Calculated properties

- orthorhombic K$_{2}$SbCl$_{3}$F$_{2}$ in P2$_{1}$2$_{1}$2$_{1}$: r2SCAN V/N 25.0 A^3/atom; vs observed: volume = 24.95 Å³/atom (296 K, diffraction)